| Crystal | Symmetry | Case | observed | Theory | Remark | Result |
|---|---|---|---|---|---|---|
| ZrPt₂Ni | P4/mmm, tetragonal | - | - | optPBE-vdW | - | volume 16 Å³/atom |
| Ca2YS3 | P-3m1 | +3% uniaxial strain along [0001], other dimensions held | - | HSE06 hybrid DFT | - | theoretical band gap 0.0 eV |
| Pt₂Cd₃ | P3̄m1, trigonal | - | - | DFT (PBEsol) | - | elastic constant C33 239.0 GPa; elastic constant C44 24.45 GPa; Poisson's ratio (Hill average) 0.393; longitudinal speed of sound in a polycrystal 3.551 km/s; transverse speed of sound in a polycrystal 1.493 km/s; elastic Debye temperature 187.2 K |
| Al₂BAs₃ | I4̄m2, tetragonal | -0.75% biaxial strain in the (001) plane | - | r2SCAN meta-GGA | - | energy relative to the unstrained cell 1.091 meV/atom; mean in-plane stress, positive in tension -1.186 GPa |
| MgSrF2 | R-3m | - | - | r2SCAN meta-GGA | - | formation energy -2.4 eV/atom |
| MoAl | Fd3̄m, cubic | - | - | PBEsol+DMFT | - | largest lasting moment of a d shell in the paramagnet 0.065 μB; largest instantaneous moment of a d shell 1.726 μB; mass enhancement of the quasiparticles 1.088 |
| MnPd₂O₆ | P3̄1m, trigonal | - | - | rVV10 | - | bulk modulus 76 GPa |
| Ba₃La₄O₉ | R3, rhombohedral | - | - | DFT (PBEsol) | - | mean electron effective mass 0.57 m_e |
| Mg6ZnAl | Amm2 | - | - | PET-OMAD-S (machine-learned potential) | - | formation energy 0.0 eV/atom |
| ZrTiAs | I4/mmm, tetragonal | - | - | PBEsol+DMFT | - | largest lasting moment of a d shell in the paramagnet 0.211 μB; largest instantaneous moment of a d shell 1.645 μB; mass enhancement of the quasiparticles 1.200 |
| WMoRu₃Ir₃ | Amm2, orthorhombic | - | - | PET-OMAD-S (machine-learned potential) | - | formation energy -0.3 eV/atom |
| hexagonal close-packed titanium | - | +2.4% biaxial strain in the (10-10) plane, other dimensions held | - | HSE06 hybrid DFT | - | lowest optical phonon at the zone centre (negative if imaginary) -66.15 cm⁻¹ |
| TiCu₃ | Pm3̄m, cubic | - | - | r2SCAN meta-GGA | - | net magnetic moment 0.4 μB/atom |
| Li₃Rh₆Si₂Ge | Immm, orthorhombic | - | - | HSE06 hybrid DFT | - | longitudinal speed of sound in a polycrystal 6.420 km/s; transverse speed of sound in a polycrystal 3.662 km/s; elastic Debye temperature 530.2 K |
| PtRhAl₂ | I4̄m2, tetragonal | - | - | MS-PBEl | - | density of states within about 0.2 eV of the Fermi level 0.418 states/eV per atom; mean Fermi velocity 5.644 10⁵ m/s |
| Cu2HgZrSe2Te2 | Fmm2 | - | - | HSE06 hybrid DFT | - | volume 28 Å³/atom |
| TiIrAl5 | P4/mmm | - | - | DFT (PBEsol) | - | elastic constant C33 221.5 GPa; elastic constant C44 71.49 GPa; Poisson's ratio (Hill average) 0.270; longitudinal speed of sound in a polycrystal 6.247 km/s; transverse speed of sound in a polycrystal 3.506 km/s; elastic Debye temperature 460.5 K |
| Ir3Si | I4/mcm | - | - | rSCAN | - | volume 14 Å³/atom |
| half-Heusler TiPtGe | F-43m | +3% biaxial strain in the (110) plane | - | WC | - | theoretical band gap 0.6 eV |
| ordered Cd₀.₂₅Zn₀.₇₅S₀.₂₅Se₀.₇₅ | P3m1, trigonal | - | - | r2SCAN meta-GGA | - | volume 23 Å³/atom |
| B1 hafnium nitride | - | +0.8% uniaxial strain along [111] | unstrained HfN (Fm-3m): volume 11.53 Å³/atom (diffraction) | DFT (PBEsol) | - | volume 11 Å³/atom |
| VSe | P-6m2 | on the lattice of TiSe | - | DFT (PBEsol) | - | density of states within about 0.2 eV of the Fermi level 1.018 states/eV per atom; mean Fermi velocity 2.720 10⁵ m/s |
| L21 MnFe₂Si | - | +1.2% shear strain between [110] and [001] | - | r2SCAN meta-GGA | - | density of states within about 0.2 eV of the Fermi level 0.912 states/eV per atom; mean Fermi velocity 1.551 10⁵ m/s; spin polarisation near the Fermi level 99.39 %; largest spin moment on one atom 2.840 μB; energy relative to the unstrained cell 0.940 meV/atom; shear stress 2.350 GPa |
| ordered Cd₀.₇₅Zn₀.₂₅Se | P4̄3m, cubic | - | - | DFT (PBEsol) | without LO-TO splitting | highest zone-center phonon frequency 195 cm-1 |